r2SCAN+rVV10 run on rhombohedral AgAlS2 (R-3m) finished: V/N = 19.4 Å3/atom; vs experiment: AgAlS2 (P3m1): volume = 18.14 Å³/atom (diffraction)
r2SCAN run on tetragonal O8PSYZn (I-4m2) finished: V/N = 11.4 Å3/atom